We ran DFT (r2SCAN) on TiP-type zirconium monoarsenide (P6₃/mmc, #194) and found that its volume is 20.5 Å³ per atom. Measurements on ZrAs (P63/mmc) find a volume of 20.16 Å³/atom (diffraction).
When monoclinic NbMoAs₂S₄ (P2/m, #10) is calculated with DFT (r2SCAN), the volume is 20.7 Å³ per atom.
When Li6PoO2 (Fd-3m) is calculated with DFT (r2SCAN), the volume is 13.5 Å³ per atom.
We ran r²SCAN+rVV10 on orthorhombic Y₂GaTaO₇ (Imma, #74) and found that its volume is 11.9 Å³ per atom.
We ran DFT (r2SCAN) on tetragonal Tb₂ThNi₂ (P4/mbm, #127) and found that its volume is 22.2 Å³ per atom.
We ran r²SCAN+rVV10 on monoclinic YCuSe₂ (P2/m, #10) and found that its volume is 22.7 Å³ per atom.
We ran r²SCAN+rVV10 on AcNiSi (P4/nmm) and found that its volume is 21.8 Å³ per atom.
When monoclinic CsAlS₂ (C2/c, #15) is calculated with r²SCAN+rVV10, the volume is 30.1 Å³ per atom.
When tetragonal Hf₂Bi (I4/mmm, #139) is calculated with r²SCAN+rVV10, the volume is 22.5 Å³ per atom.
We ran DFT (r2SCAN) on LaNdThAl6 (P-3m1) and found that its volume is 21.9 Å³ per atom.
We ran DFT-PBE on monoclinic Nb₂Ni₃Pt₁₀ (C2/m, #12) and found that its volume is 15.0 Å³ per atom.
We ran DFT (r2SCAN) on trigonal potassium pentafluorodistannate(II) (P3, #143) and found that its volume is 18.5 Å³ per atom.
When rhombohedral K₃Bi₄Te₈ (R-3m, #166) is calculated with DFT (r2SCAN), the volume is 38.3 Å³ per atom.
We ran r²SCAN+rVV10 on orthorhombic PbHfO₄ (Cmmm, #65) and found that its volume is 13.2 Å³ per atom.
We ran DFT (r2SCAN) on rhombohedral ScAl₃O₆ (R-3, #148) and found that its volume is 9.3 Å³ per atom.
We ran optB86b-vdW on beta-GeSe2 (P21/c) and found that its volume is 29.1 Å³ per atom.
We ran DFT (r2SCAN) on rhombohedral Ba₂MgC₆O₆N₆ (R-3, #148) and found that its volume is 11.4 Å³ per atom. When it is measured, the volume is 11.37 Å³/atom (153 K, diffraction).
We ran r²SCAN+rVV10 on Pt2TiSn (Fm-3m) and found that its volume is 16.7 Å³ per atom.
When orthorhombic CsBeScTe₃ (Cmcm, #63) is calculated with DFT (r2SCAN), the volume is 33.2 Å³ per atom.
We ran DFT (r2SCAN) on tetragonal Ca₂MgGe₂ (P4/mbm, #127) and found that its volume is 24.1 Å³ per atom.
We ran DFT (r2SCAN) on orthorhombic EuRu₂CP (Cmcm, #63) and found that its volume is 15.0 Å³ per atom.
When rhombohedral copper aluminum sulfide (R3m, #160) is calculated with HSE06+D3, the volume is 18.1 Å³ per atom. In the lab, CuAlS2 (I-42d) shows a volume of 18.38 Å³/atom (diffraction).
We ran DFT (r2SCAN) on rhombohedral KH₃F₄ (R3, #146) and found that its volume is 13.5 Å³ per atom. Measurements on KH3F4 (R-3c) find a volume of 11.86 Å³/atom (diffraction).
When CIPS (copper indium thiophosphate) (Cc, #9) is calculated with DFT (r2SCAN), the volume is 22.1 Å³ per atom.
When tetragonal NpRh₂Si₂ (I4/mmm, #139) is calculated with DFT (r2SCAN), the volume is 16.6 Å³ per atom.
When tetragonal TbTc₂Si₂ (I4/mmm, #139) is calculated with DFT (r2SCAN), the volume is 17.1 Å³ per atom.
We ran DFT (r2SCAN) on monoclinic sodium silicide (C2/c, #15) and found that its volume is 23.7 Å³ per atom. As measured, it has a volume of 24.23 Å³/atom (293 K, diffraction).
We ran r²SCAN+rVV10 on orthorhombic SrAl₂Se₄ (Cccm, #66) and found that its volume is 26.5 Å³ per atom.
When orthorhombic Th₂IrN₃ (Immm, #71) (no spin) is calculated with r²SCAN+rVV10, the volume is 14.8 Å³ per atom.
We ran DFT-PBE on NbS3-V (P21/m) and found that its volume is 20.5 Å³ per atom.
We ran r²SCAN+rVV10 on monoclinic BiTiO₃Cl (C2/m, #12) and found that its volume is 15.8 Å³ per atom.
When tetragonal V₈Pt (I4/mmm, #139) is calculated with DFT-PBE, the volume is 13.6 Å³ per atom.